Computed values

Formula & Space group & Case & experiment & Functional & Mean atomic volume [Å³/atom] \\
\hline
NbSiC2 & P63mc & - & - & DFT (PBEsol) & 12.2 \\
Ru6TiSi5 & Cmmm & - & - & HSE03 & 12.5 \\
Bi2Ag2NaRb3 & Pm & - & - & PET-OMat-S (machine-learned potential) & 38.7 \\
Al4Mo & I4/m & - & - & r2SCAN+D3(BJ)-ATM+SOC & 14.9 \\
Mn3Fe3PtCo & P4mm & +0.75% biaxial strain in the (001) plane & - & SevenNet-l3i5 (machine-learned potential) & 11.9 \\
TlLaSe2 & R-3m & - & - & DFT (PBEsol) & 30.8 \\
Hg3Be2S5 & R3m & -1% uniaxial strain along [0001] & - & DFT (r2SCAN) & 21.0 \\
ZnCu2Br2I2 & P1 & - & - & DFT (PBEsol) & 27.1 \\
K2ZrTiO6 & Cm & -0.8% uniaxial strain along [100] & - & r2SCAN+rVV10 & 13.2 \\
Ga2Ir2ZrHfMg2 & P-4m2 & - & - & DFT (PBEsol) & 16.8 \\
InCr2MoB4 & Pmmm & - & - & PET-OMat-S (machine-learned potential) & 10.2 \\
VNdO3 & Pm-3m & - & volume 11.77 Å³/atom (diffraction) & SevenNet-l3i5 (machine-learned potential) & 12.1 \\
Ga6As3P2Sb & Cm & +2% uniaxial strain along [001] & - & GFN1-xTB (tight binding) & 25.6 \\
C4H10O & P1 & at a pressure of 6 GPa & C4H10O (P1) at ambient pressure: volume 7.99 Å³/atom (110 K, diffraction) & r2SCAN+D3(BJ) & 5.8 \\
Zn2HgCdS4 & I-42m & - & - & DFT (r2SCAN) & 22.5 \\
WAl4 & I4/m & - & - & DFT (LDA) & 14.8 \\